Simulation summary

Ag4Al [I4/m] was studied in GGA-PBEsol, where its cell volume per atom equals 16.3 Å³ per atom. Within GGA-PBEsol, tetragonal NiAu$_2$In [No. 139] is found to have a cell volume per atom of 16.1 Å³ per atom. monoclinic ordered BaTe$_{0.5}$Se$_{0.5}$S [No. 6] was studied in HSE06+D3, where its cell volume per atom equals 31.9 Å³ per atom. Within rev-vdW-DF2, monoclinic ordered Al$_{0.5}$Ga$_{1.5}$Te$_5$ [No. 8] is found to have a cell volume per atom of 32.2 Å³ per atom. Within HSE, monoclinic GeO$_2$ [No. 12] is found to have a cell volume per atom of 9.8 Å³ per atom. As measured, GeO2 (P42/mnm) has a volume of 9.26 Å³/atom (diffraction). Within r2SCAN+D4, monoclinic Ca$_5$N$_2$SeS [No. 8] is found to have a cell volume per atom of 21.1 Å³ per atom. Within SevenNet-l3i5 (machine-learned potential), rhombohedral HgAl$_2$SnO$_6$ [No. 148] is found to have a cell volume per atom of 13.1 Å³ per atom. Within GGA-PBEsol, Sr6N2BiSb [Fm-3m] is found to have a cell volume per atom of 27.5 Å³ per atom. Within HSE, orthorhombic ordered Pb$_4$MgTe$_{2.5}$S$_{0.5}$Se$_2$ [No. 38] is found to have a cell volume per atom of 30.8 Å³ per atom. WNb6 [C2/m] was studied in r²SCAN, where its cell volume per atom equals 17.6 Å³ per atom. orthorhombic LiY [No. 65] was studied in HSE03, where its cell volume per atom equals 26.2 Å³ per atom. Ir8Ni [Immm] was studied in r²SCAN, where its cell volume per atom equals 13.9 Å³ per atom. triclinic Fe$_2$Co$_5$PtNi$_4$ [No. 2] was studied in EAM (force field), where its cell volume per atom equals 11.2 Å³ per atom. orthorhombic NbPtGe [No. 62] was studied in HSE, where its cell volume per atom equals 15.9 Å³ per atom. KBiTe2 [R-3m] was studied in r2SCAN+D4, where its cell volume per atom equals 36.7 Å³ per atom. Within HSE, orthorhombic ordered AlP$_{0.25}$As$_{0.25}$Sb$_{0.5}$ [No. 38] is found to have a cell volume per atom of 25.3 Å³ per atom. monoclinic TiNbCN [No. 12] was studied in r²SCAN, where its cell volume per atom equals 10.4 Å³ per atom. monoclinic Al$_3$BAsP$_3$ [No. 8] was studied in GGA-PBEsol, where its cell volume per atom equals 18.7 Å³ per atom. Within GGA-PBEsol, tetragonal Ba$_3$Mg$_2$Zn [No. 123] is found to have a cell volume per atom of 36.4 Å³ per atom. orthorhombic Ti$_3$SnO$_8$ [No. 71] was studied in GGA-PBEsol, where its cell volume per atom equals 10.8 Å³ per atom. Within r²SCAN, tetragonal Co$_2$Cu$_5$ [No. 139] is found to have a cell volume per atom of 11.3 Å³ per atom. Within PET-OMat-S (machine-learned potential), tetragonal Sc$_3$Cu$_2$In [No. 123] is found to have a cell volume per atom of 19.0 Å³ per atom. monoclinic ordered Hf$_{0.25}$Zr$_{0.25}$Ti$_{0.5}$SSe [No. 12] was studied in vdW-DF2, where its cell volume per atom equals 24.8 Å³ per atom. YTlGeBr6 [P312] was studied in PET-OMat-S (machine-learned potential), where its cell volume per atom equals 37.8 Å³ per atom.